As measured, BeTe (zincblende, F-43m) has a density of 5.09 g/cm³ (calculated (X-ray) density). DFT-PBEsol predicts that wurtzite beryllium telluride (No. 186) has a mass density of 5.135 g/cc, a mean NN distance of 2.427 Å, a cell length a of 3.953 Å, a c lattice constant of 6.528 Å and an average nearest-neighbor distance at the 4-coordinate Te site of 2.430 Å.
DFT-PBEsol predicts that TiNiSi (F-43m) (+1.2% uniaxial strain along [001]) has a mass density of 5.303 g/cc, a mean NN distance of 2.393 Å, a smallest first-neighbour distance of nickel of 2.393 Å, a longest Ni bond length in the first coordination shell of 2.393 Å and an average strain perpendicular to the loading direction of -0.331 %.
DFT-PBEsol predicts that NaZn2 (No. 227) has a mass density of 4.740 g/cc, a mean NN distance of 2.824 Å, a cell length a of 7.553 Å and an average nearest-neighbor distance at the 6-coordinate Zn site of 2.670 Å.
Experiment gives Ge (P63/mmc) a = 3.986, c = 6.577 Å (nanostructure, synchrotron X-ray diffraction). Experiment gives Ge (diamond cubic, Fd-3m) a density of 5.36 g/cm³. DFT-PBEsol gives hexagonal-diamond germanium a mass density of 5.300 g/cc, a mean NN distance of 2.451 Å, a cell length a of 3.996 Å, a c lattice constant of 6.582 Å and an average nearest-neighbor distance at the 4-coordinate Ge site of 2.454 Å.
DFT-PBEsol predicts that WNi (No. 221) has a mass density of 15.42 g/cc, a mean NN distance of 2.569 Å, a cell length a of 2.967 Å and an average nearest-neighbor distance at the 8-coordinate Ni site of 2.569 Å.
Measurements on BaS3 (P-421m) find a density of 3.94 g/cm³ and a = 6.871, c = 4.168 Å (single crystal, X-ray diffraction). DFT-PBEsol gives BaS3 (P-421m) a mass density of 4.105 g/cc, a mean NN distance of 2.352 Å, a cell length a of 6.788 Å, a c lattice constant of 4.100 Å and an average first-shell bond length around the S site of 2.077 Å.
As measured, Li2S (Fm-3m) has a density of 1.64 g/cm³ (cubic, 298 K). DFT-PBEsol predicts that antifluorite Li2S (Fm-3m) has a mass density of 1.691 g/cc.
DFT-PBEsol gives InAl2P2As (No. 119) a mass density of 3.709 g/cc, a mean NN distance of 2.422 Å, a cell length a of 4.011 Å, a c lattice constant of 17.01 Å and an average nearest-neighbor distance at the 4-coordinate As site of 2.456 Å.